Computed values

## 3R-NbSe₂
r2SCAN+D3(BJ) results
volume: 22.0 A^3/atom
observed: volume = 21.62 Å³/atom (diffraction)

## FeCuB₂ (Imm2)
MACE-MPA-0 (machine-learned potential) results
G_H: 59.84 GPa
Hill Young's modulus E_H: 158.7 GPa
ν (Hill average): 0.326
longitudinal wave speed c_L in a polycrystal: 6.087 km s⁻¹
v_t (polycrystal): 3.094 km s⁻¹
Θ_D (elastic): 489.7 K